B2 RhAl [Pm-3m], at 1.5 GPa by PBEsol -> V/N 13 Å³ per atom
L12 LaPd3 [Pm-3m] by AM05 -> V/N 18 Å³ per atom; vs lab value: volume = 18.98 Å³/atom (diffraction)
matlockite-type BaFBr by PET-OMAD-S (machine-learned potential) -> single-crystal elastic constant C44 17.94 GPa, Poisson's ratio (Hill) 0.310, vL (polycrystal) 3.440 km s⁻¹, polycrystalline shear wave velocity 1.805 km s⁻¹, Debye temperature from elastic constants 206.5 K; vs lab value: C44 = 20.9 GPa (sound velocities)
CdBeSSe [R3m] by MS2 -> directional harmonic mean hole mass ⟨1/mh*⟩⁻¹ 0.447 m0